| crystal | symmetry | theory | bulk modulus [GPa] | measured |
|---|---|---|---|---|
| orthorhombic Ta2O5 | Pbam, no. 55 | DFT (r2SCAN) | 21 | - |
| rhombohedral ordered Ge0.1Si0.9 | R3m, no. 160 | GFN1-xTB (tight binding) | 83 | - |
| HfGeSi4N8 | Pm | GFN1-xTB (tight binding) | 115 | - |
| monoclinic W3S4Se2 | Cm, no. 8 | MACE-MPA-0+D3(BJ) (machine-learned potential) | 61 | - |
| trigonal Mg3Zn3TeSe5 | P31m, no. 157 | PET-OMat-S+D3(BJ) (machine-learned potential) | 53 | - |
| orthorhombic PdNi3 | Pmmm, no. 47 | DFT-PBEsol | 217 | - |
| cubic ordered Sr0.75Ca0.25Pb3 | Im-3m, no. 229 | PET-OMAD-S (machine-learned potential) | 38 | - |
| monoclinic Sb2SeTe2 | Pm, no. 6 | PET-OMat-S (machine-learned potential) | 13 | Sb2SeTe2 (R-3m): bulk modulus 44 GPa (powder, high-pressure X-ray diffraction) |
| monoclinic MgZnCdO3 | Cm, no. 8 | SevenNet-l3i5 (machine-learned potential) | 111 | - |
| tetragonal Y2Sc2InN5 | I4mm, no. 107 | MACE-MPA-0+D3(BJ) (machine-learned potential) | 180 | - |
| trigonal Hf2AlRu3 | P-3m1, no. 164 | PET-OMAD-S (machine-learned potential) | 199 | - |
| Al5InN6 | P31m | MACE-MPA-0 (machine-learned potential) | 176 | - |
| rhombohedral ordered In0.5Ga0.5ScO3 | R3, no. 146 | MACE-MPA-0 (machine-learned potential) | 162 | - |
| orthorhombic CoCuGe2 | Pmn2_1, no. 31 | PET-OMat-S (machine-learned potential) | 120 | - |
| cubic LaZn3O4 | P-43m, no. 215 | MACE-MPA-0 (machine-learned potential) | 100 | - |
| SnPtS2Se2 | C2/m | PBE+D3(BJ) | 38 | - |